Q: What does DFT (LDA) give for rock-salt ScSb?
A: The atomic volume is 23.6 Å³ per atom.
Measurements on it find a volume of 25.14 Å³/atom (diffraction).

Q: What does DFT-PBEsol give for In5AsSb4 [R-3m] (at 2 GPa)?
A: The atomic volume is 25.7 Å³ per atom.

Q: What does optB88-vdW give for La3Cu2Sn4 [C2/m]?
A: The atomic volume is 27.0 Å³ per atom.

Task: estimate the r2SCAN-L result for BaCa3O4 [Cmmm] (at 6 GPa).
Answer: atomic volume 14.8 Å³ per atom

Task: estimate the DFT-PBEsol result for Sr2ZrPbO6 [Pmma, #51].
Answer: atomic volume 14.2 Å³ per atom

Q: What does DFT-PBEsol give for PtPdCdIn [Pmmm, #47]?
A: The atomic volume is 16.9 Å³ per atom.

Q: What does PET-OMAD-S (machine-learned potential) give for Hf4PtGa [I422]?
A: The atomic volume is 19.2 Å³ per atom.

Task: estimate the r2SCAN+rVV10 result for PdNi4Cu4In3 [P3m1] (at 6 GPa).
Answer: atomic volume 12.9 Å³ per atom

Task: estimate the DFT-PBEsol result for Co2AuCu2In [P3m1] (at 16 GPa).
Answer: atomic volume 12.3 Å³ per atom

Q: What does PET-OMAD-S (machine-learned potential) give for HfV3Pb2C2 [P3m1, #156]?
A: The atomic volume is 14.7 Å³ per atom.

Q: What does DFT-PBEsol give for Ge5C [Fmmm, #69]?
A: The atomic volume is 20.1 Å³ per atom.

Q: What does DFT-r2SCAN give for CaMg2Hf9P3 [P-3m1]?
A: The atomic volume is 23.0 Å³ per atom.

Task: estimate the PET-MAD-S 1.6 (machine-learned potential) result for Nb15Co [Cmmm, #65] (-1.6% uniaxial strain along [010]).
Answer: atomic volume 17.6 Å³ per atom

Task: estimate the HSE06+D3(BJ) result for C12H4Br4O2 [P21/c, #14].
Answer: atomic volume 14.4 Å³ per atom
Experimentally, it has a volume of 14.55 Å³/atom (100 K, diffraction).

Task: estimate the DFT-PBEsol result for CuAg2Se [C2/m, #12].
Answer: atomic volume 17.3 Å³ per atom

Task: estimate the DFT-PBEsol result for Zr5Pt3 [P-4m2, #115].
Answer: atomic volume 18.6 Å³ per atom